Computed values

compound & space group & system & experiment & functional & remark & result \\
\hline
Ge$_{2}$Ni$_{2}$Sc & I4/mmm, No. 139 & - & - & BEEF-vdW & - & electronic density of states near the Fermi level (within about 0.2 eV) 0.739 states/eV per atom \\
Mg3YCu8 & Cm & Ag substituting for Cu (site 1 of 4), 1 in 24 & - & HSE & doubtful: it includes the strain energy of another functional's geometry & substitution energy 0.13 eV \\
Pt$_{5}$Se$_{7}$Te$_{3}$ & Cm, No. 8 & - & - & r²SCAN & doubtful: it includes the strain energy of another functional's geometry & formation energy -0.42 eV per atom \\
AlAs$_{5}$In$_{6}$Sb$_{2}$ & P1, No. 1 & - & - & r²SCAN & - & calculated electronic gap between occupied and empty levels 0.116 eV \\
Al$_{3}$Cu$_{2}$ & P-3m1, No. 164 & Pb-for-Cu substitution ($\mathrm{Pb_{Cu}}$), substitution level 1/12 & - & r²SCAN-L & - & electronic density of states near the Fermi level (within about 0.4 eV) 0.287 states/eV per atom \\
Se$_{2}$Te & - & neutral vacancy on the Se sublattice ($\mathrm{V_{Se}}$) in a sheet, supercell size: 36 atoms, chemical potential limit: Se-rich & - & SG4 & doubtful: it includes the strain energy of another functional's geometry & energy of formation 1.12 eV \\
NaMgAsO4 & I-4 & Mo substituting for As, 1 in 5 & - & Hartree-Fock & doubtful: the result may have an error that comes from the set-up or the analysis & highest spin magnetic moment among all atomic sites 0.607 μ_B \\
I$_{6}$InLu & C2, No. 5 & - & - & PBEsol+D3 & - & hole effective mass (harmonic mean over directions) 0.980 m₀ \\
rock-salt indium(III) arsenide & Fm-3m, No. 225 & N-for-As substitution ($\mathrm{N_{As}}$), substitution level 1/16 & - & PET-OMat-S (machine-learned potential) & - & substitution energy 1.35 eV \\
CrHf$_{2}$N$_{4}$Ti (100) & I-4m2, No. 119 & 6.6 Å thick layer & - & GGA-PBEsol & - & γ$_{surf}$ 1.43 J/m2 \\
AlAu$_{5}$Pd$_{6}$ (001) & Immm, No. 71 & 18.7 Å thick layer & - & BEEF-vdW & - & E$_{vac}$ − E$_{F}$ 5.29 eV \\
Hf$_{3}$In$_{3}$Zr & P6$_{3}$/m, No. 176 & - & - & r²SCAN & - & cell parameter a 8.405 angstrom; cell parameter along the c axis 5.031 angstrom \\
PdRuZr$_{2}$ & P4/mmm, No. 123 & - & - & r²SCAN & - & electronic density of states near the Fermi level (within about 0.2 eV) 0.774 states/eV per atom; ⟨v$_{F}$⟩ 4.481 10⁵ m/s \\
HfZr4Zn5 & P4/mmm & (110) surface, 9.3 Å film & - & HSE & - & E$_{vac}$ − E$_{F}$ 4.12 eV \\
Cu$_{3}$InSe$_{4}$ (100) & I-42m, No. 121 & 11.2 Å thick layer & - & r²SCAN & - & average nearest-neighbor distance ⟨d$_{NN}$⟩ 2.385 angstrom; distance between the top and bottom atomic planes of the slab 11.06 angstrom; smallest interatomic separation 2.284 angstrom \\
GaPd$_{4}$Y$_{5}$ (110) & P4/mmm, No. 123 & 9.8 Å thick layer & - & BEEF-vdW & - & E$_{vac}$ − E$_{F}$ 3.47 eV \\
FeHZr & Pmma, No. 51 & - & - & PET-OMat-S (machine-learned potential) & - & G$_{VRH}$ 41.64 GPa; aggregate Young's modulus Y (VRH) 112.8 GPa; Poisson's ratio (Voigt–Reuss–Hill average) 0.354; polycrystalline P-wave velocity 5.093 km s⁻¹; polycrystalline shear wave velocity 2.418 km s⁻¹; Debye temperature Θ$_{D}$ from the average sound velocity 358.7 K \\
AlAs$_{7}$Ga$_{2}$In$_{4}$ & Cm, No. 8 & neutral vacancy on the As sublattice ($\mathrm{V_{As}}$) (site 1 of 7), 42-atom host supercell & - & r²SCAN & - & average outward movement of the atoms coordinating the defect site -0.260 angstrom; maximum host-atom displacement 0.450 angstrom \\
Ca$_{2}$Na$_{3}$O$_{6}$Ta & Fddd, No. 70 & - & a = 6.595, b = 9.493, c = 19.64 Å (298 K, diffraction, on the paper's own axes) & r²SCAN & - & cell parameter a 6.573 angstrom; b 9.459 angstrom; cell parameter along the c axis 19.60 angstrom \\
AgAl$_{10}$Cu$_{2}$Pt$_{3}$ & Amm2, No. 38 & - & - & EAM (force field) & - & G$_{VRH}$ 46.20 GPa; aggregate Young's modulus Y (VRH) 122.5 GPa; highest Gamma-point phonon wavenumber of the calculated cell 327.0 1/cm; enthalpy of mixing ΔH$_{mix}$ from the Cmmm end members Ag$_{2}$CuAl$_{5}$ and Pt$_{2}$CuAl$_{5}$ 29.04 meV per atom; Poisson's ratio (Voigt–Reuss–Hill average) 0.325; polycrystalline P-wave velocity 4.902 km s⁻¹ \\
Sc5Ag4Al & P4/mmm & (110) surface, 4.8 Å film & - & r²SCAN+D3(BJ) & - & γ$_{surf}$ 1.53 J/m2 \\
As$_{7}$Ga$_{2}$In$_{5}$ & P1, No. 1 & neutral In antisite on the As site ($\mathrm{In_{As}}$) (site 4 of 7), 28-atom host supercell & - & r²SCAN & doubtful: the moment doesn't fit the electron count, so bands are partly filled on this k-mesh & net magnetic moment of the simulation cell (spin only) 0.556 μ_B; highest spin magnetic moment among all atomic sites 0.061 μ_B \\
AuCu$_{2}$Zn & P4/mmm, No. 123 & In-for-Zn substitution ($\mathrm{In_{Zn}}$), substitution level 1/8 & - & r²SCAN+SOC & - & electronic density of states near the Fermi level (within about 0.4 eV) 0.296 states/eV per atom \\
HfPt$_{2}$S$_{6}$ & R-3, No. 148 & two-dimensional crystal, 2L & - & HSE06+D3 & - & energy of cleavage 0.28 J/m2 \\
Pd$_{3}$SiSr$_{3}$ & P-1, No. 2 & neutral vacancy on the Si sublattice ($\mathrm{V_{Si}}$), 28-atom host supercell & - & r²SCAN+D3(BJ)-ATM & doubtful: the average over energy may be far from the value at the Fermi level itself, and can even change the other way & electronic density of states near the Fermi level (within about 0.4 eV) 0.439 states/eV per atom \\
Br$_{4}$HgPb$_{2}$ (001) & C2/m, No. 12 & 21.7 Å thick layer & - & SOGGA & - & electron affinity 4.51 eV \\
WRu2Si & - & (110) film, about 8 Å thick (on the ordered crystal's own axes), with Fe for the outermost Ru & - & r²SCAN & doubtful & E$_{vac}$ − E$_{F}$ 4.46 eV \\
Co$_{3}$Ni$_{2}$Pd (11-20) & P3m1, No. 156 & 3.8 Å thick layer & - & HSE & - & net spin moment 1.42 μB/atom \\
magnesium sulphide & P6$_{3}$mc, No. 186 & P-for-S substitution ($\mathrm{P_{S}}$) (site 2 of 3), substitution level 1/24 & - & GGA-PBEsol & - & net magnetic moment of the simulation cell (spin only) 1 μ_B; highest spin magnetic moment among all atomic sites 0.300 μ_B \\
Ag7Cu & Cmmm & (100) surface, 19.4 Å film & - & GGA-PBEsol & - & calculated band gap 0.00 eV \\
Sc$_{2}$Se (10-10) & P6$_{3}$/mmc, No. 194 & 9.2 Å thick layer & - & HSE & doubtful: it includes the strain energy of another functional's geometry & γ$_{surf}$ 1.09 J/m2 \\
ilmenite-type calcium tin oxide & - & Mn-for-Sn substitution ($\mathrm{Mn_{Sn}}$), substitution level 1/6 & - & r²SCAN+rVV10 & - & net magnetic moment of the simulation cell (spin only) 3 μ_B; highest spin magnetic moment among all atomic sites 2.706 μ_B \\